r2SCAN meta-GGA predicts that LiHfPtIn (space group F$\bar{4}$3m) has a calculated minimum direct band gap with spin-orbit coupling of 1.95 eV.
Experiment gives CuSbS2 (Pnma) a smallest direct gap of 1.41 eV (orthorhombic chalcostibite, powder, UV-VIS-NIR diffuse reflectance). r2SCAN+rVV10 gives CuSbS2 (space group Pnma) a calculated minimum direct band gap with spin-orbit coupling of 0.95 eV.
r2SCAN+rVV10 predicts that SrPb$_4$S$_5$ (space group Immm) has a calculated minimum direct band gap with spin-orbit coupling of 0.63 eV.
r2SCAN meta-GGA gives Ag3SbBr2F6 (space group C2/m) a calculated minimum direct band gap with spin-orbit coupling of 1.84 eV.
r2SCAN+rVV10 gives Ge$_3$Te$_2$Se (space group Pmmn) a calculated minimum direct band gap with spin-orbit coupling of 0.25 eV.
r2SCAN+rVV10 gives BaHTe (space group R3m) a calculated minimum direct band gap with spin-orbit coupling of 2.53 eV.
r2SCAN meta-GGA gives LaV$_2$O$_6$(IO$_3$) (space group Pbcm) a calculated minimum direct band gap with spin-orbit coupling of 2.87 eV.
r2SCAN+rVV10 predicts that In$_2$GeI$_8$ (space group C2/m) has a calculated minimum direct band gap with spin-orbit coupling of 1.79 eV.
r2SCAN meta-GGA gives LiYAuAl (space group F$\bar{4}$3m) a calculated minimum direct band gap with spin-orbit coupling of 1.18 eV.
r2SCAN+rVV10 gives BaTa$_2$S$_6$ (space group C2/m) a calculated minimum direct band gap with spin-orbit coupling of 1.52 eV.
r2SCAN meta-GGA gives LiTl(BF4)2 (space group R-3) a calculated minimum direct band gap with spin-orbit coupling of 6.29 eV.
Experiment gives Tl2Te3 (C2/c) a band gap of 0.7 eV. r2SCAN+rVV10 predicts that Tl2Te3 (space group C2/c) has a calculated minimum direct band gap with spin-orbit coupling of 0.75 eV.
r2SCAN+rVV10 predicts that Cs$_5$SbS$_4$Br$_2$ (space group Amm2) has a calculated minimum direct band gap with spin-orbit coupling of 2.81 eV.
r2SCAN+rVV10 gives C$_{10}$H$_{12}$Br$_4$N$_2$Pb (space group C2/m) a calculated minimum direct band gap with spin-orbit coupling of 0.68 eV.
r2SCAN+rVV10 gives C$_{17}$H$_{13}$CuIN$_3$S (space group P$\bar{1}$) a calculated minimum direct band gap with spin-orbit coupling of 1.34 eV.
r2SCAN+rVV10 gives Ra(OH)$_2$·3H$_2$O (space group Pnma) a calculated minimum direct band gap with spin-orbit coupling of 5.13 eV.